Simulation summary

Crystal	Symmetry	Case	Functional	Remark	WF [eV]	experiment
Mn (111)	#225	18.2 Å thin film	DFT (PBE)	doubtful	5.08	Mn (bcc): work function 4.1 eV
SeTeZr	#156	2D sheet, 2 layers thick	rev-vdW-DF2	doubtful	5.18	-
CdPt2Sn (11-20)	#187	4.1 Å thin film	DFT (r2SCAN)	-	4.58	-
γ-AlTi (110)	#123	8.0 Å thin film	DFT-LDA	-	4.13	-
Ge3LaRh (100)	#107	8.9 Å thin film	revPBE	-	3.91	-
AgPbY (10-10)	#189	13.1 Å thin film	DFT-LDA	-	2.99	-
MoNb	-	slab cut parallel to the (010) plane, ~9 Å thick ({110} of the parent cubic lattice), outermost Mo replaced by Ti	DFT (PBE)	-	4.46	-
SiTi	-	slab cut parallel to the (001) plane, ca. 10 Å thick, outermost silicon exchanged for carbon	DFT-LDA	-	3.43	-
Fe3Ge	Pm-3m	(111) surface, 6.2 Å film	DFT (PBE)	-	4.72	-
fluorite-type LaH2	Fm-3m	(110) surface, 4.0 Å film	revPBE+D3(BJ)	-	1.88	-
B11 ZrAg	P4/nmm	(100) surface, 5.2 Å film	DFT (PBEsol)	-	3.63	-
AgHf4In (100)	#12	11.6 Å thin film	rSCAN	-	4.01	-
Al3Zr	-	slab cut parallel to the (100) plane, with a thickness of about 8 Å	DFT (PBE)	-	4.18	-
CSi3 (11-20)	#160	8.2 Å thin film	DFT (PBEsol)	-	4.68	-
alpha-Ti	P63/mmc	(11-20) surface, 5.9 Å film	DFT-LDA	-	3.21	Ti (P63/mmc): work function 4.1 eV (photoelectric)
ordered TiSi0.5Ge0.5 (010)	#187	5.2 Å thin film	DFT (PBEsol)	-	3.88	-
rhombohedral graphite (C)	R-3m	sheet, 1 layer	r2SCAN+rVV10	doubtful	4.31	C (P63/mmc): work function 4.8 eV (film, 7 layers, Kelvin probe force microscopy in ultra-high vacuum)
Zr3Al	Pm-3m	(111) surface, 7.6 Å film	DFT (PBEsol)	-	4.09	-
ordered Hf0.5Ti0.5Si (010)	#26	10.2 Å thin film	DFT (PBEsol)	-	3.99	-
AgCu2Sn (001)	#63	4.4 Å thin film	DFT (r2SCAN)	-	4.44	-
delta-HfN (001)	-	18.0 Å thin film	DFT-LDA	-	2.65	HfN (Fm-3m): work function 3.7 eV
S2Ta	-	antimony-for-tantalum substitution (Sb_Ta) in a sheet, on 1 of 12 sublattice sites	DFT (PBEsol)	-	5.30	-
Nb	-	(111) film, about 10 Å thick, with W for the outermost Nb	DFT (PBE)	-	4.21	-
D011 Al3Ni (010)	-	7.3 Å thin film	optB88-vdW	-	3.70	-
L11 CuNi (11-20)	#166	3.8 Å thin film	DFT (PBEsol)	-	4.23	-
CuSe2Zn (11-20)	#160	7.8 Å thin film	DFT-LDA	-	5.79	-
O4RuV (010)	#14	7.2 Å thin film	DFT (r2SCAN)	-	5.50	-
SbSn (100)	#123	9.3 Å thin film	DFT (PBE)	-	4.11	-
MnP-type NiSi	Pnma	(001) surface, 11.0 Å film	DFT (PBEsol)	-	4.47	NiSi (Pnma): work function 4.84 eV (approximate value)
Ta2MoCo	Fm-3m	(110) surface, 8.9 Å film	DFT-LDA	-	4.52	-
CoPRe (010)	#62	7.5 Å thin film	DFT (PBEsol)	-	5.16	-
SbScSe2Te	#160	2D sheet, 2 layers thick	rev-vdW-DF2	doubtful	6.31	-